MnP-type PtSi, (001)-oriented surface, 8.9 Å film / PW91 / workfunction 4.8 eV [measured: PtSi (Pnma): work function = 5.4 eV (300 K)]
trigonal GaAlB2N4 (P3m1, No. 156) / optB88-vdW / harmonic mean of the directional hole effective masses 0.808 m_0
hexagonal TaNb2N3 (P-6m2, No. 187) / r²SCAN / N(E) within ~0.4 eV of EF 0.083 states/eV per atom
ilmenite-type MgSiO3, (10-11)-oriented surface, 15.6 Å film / LDA / surface energy 2.0 J/m2
MgSn2Br6 (P-31m), (10-10) surface, 12.2 Å film / LDA / surface energy 0.2 J/m2
CaCdSn (P31m), neutral Sn vacancy (next to 3 Ca and 6 Cd), 27-atom cell, from the pure elements / PET-MAD-S 1.6 (machine-learned potential) / energy of formation 1.6 eV
tetragonal TaNSe (P4/nmm, No. 129) / GGA-PBEsol / elastic stiffness c33 282.8 GPa / elastic stiffness c44 64.68 GPa / Poisson's ratio (Hill) 0.349 / longitudinal acoustic velocity (polycrystalline average) 5.070 km/s / S-wave velocity of the polycrystalline material 2.443 km/s / Debye temperature from elastic constants 342.1 K
tetragonal Pb3Si2C (I-4m2, No. 119), Pb_Si⁰, 30-atom cell / LDA / N(E) within ~0.4 eV of EF 0.247 states/eV per atom
Co2TiSnO6 (R3) / HSE / calculated band gap 3.1 eV
monoclinic InGaAlN3 (P21, No. 4), (100)-oriented surface, 9.8 Å film / r2SCAN+D4 / calculated band gap 1.7 eV
rhombohedral Mn2SbPSe6 (R3, No. 146), atomically thin sheet, 1 layer / LDA (remark: doubtful: it includes the strain energy of another functional's geometry) / ΔEf 0.0 eV atom⁻¹
monoclinic Na4Mg4Sb3P (Cm, No. 8) / r²SCAN / harmonic mean of the directional hole effective masses 0.332 m_0 / E_mix (ref. NaMgP and NaMgSb, both P63mc) 21.52 meV per atom
rhombohedral Cd2SnGeO6 (R3, No. 146), Sb_Ge, 1 in 4 / GGA-PBE / calculated max. energy gap near EF 0.616 eV / calculated HOMO-LUMO gap 0.000 eV
TaWCN (Pmm2), under -2% of biaxial strain in the (001) plane (on the ordered crystal's own axes) / GGA-PBEsol / lattice parameter along the a axis 2.791 angstrom / cell length b 2.862 angstrom / unit cell dimension c 5.106 angstrom
AlIn3AsSb3 (R3m) / r²SCAN / ΔEf -0.3 eV atom⁻¹
InGa2Te3, sheet / GGA-PBEsol / conduction band minimum below the vacuum level 3.8 eV
B1 LiCl, (110)-oriented surface, 3.6 Å film / GGA-PBE (remark: doubtful: it includes the strain energy of another functional's geometry) / surface energy 0.2 J/m2
hexagonal ZrN (P63/mmc, No. 194) / PET-MAD-S 1.6 (machine-learned potential) / average volume per atom 13 Å³/atom [measured: ZrN (Fm-3m): volume = 11.99 Å³/atom (diffraction)]
2H-SnS2, atomically thin sheet, 2 layers / revPBE+D3(BJ) / calculated direct gap Eg,dir 1.747 eV [measured: bulk SnS2 (CdI2 type (C6), P-3m1): smallest direct gap = 2.88 eV (direct transition, optical absorption)]
B2 KCl (Pm-3m, No. 221), (110)-oriented surface, 13.2 Å film / PBE0@PBE / calculated band gap 6.3 eV [measured: bulk KCl (rocksalt, Fm-3m): band gap = 8.6 eV (80 K, direct, Γ15(3/2)-Γ1 interband threshold, optical absorption)]
wurtzite BP (P63mc), (11-20) surface, 11.2 Å film / LAK / valence band maximum below the vacuum level 5.7 eV
rhombohedral Al2InGaO6 (R3, No. 146) / GGA-PBEsol / calculated max. energy gap near EF 3.070 eV / calculated HOMO-LUMO gap 3.070 eV
rhombohedral FeNiSi4 (R-3m, No. 166) / LDA / bulk modulus K 192 GPa
tetragonal Zr3GeO8 (I-42m, No. 121), In_Zr (8-fold site), 1 in 6 / r²SCAN / largest on-site spin moment 0.060 Bohr magnetons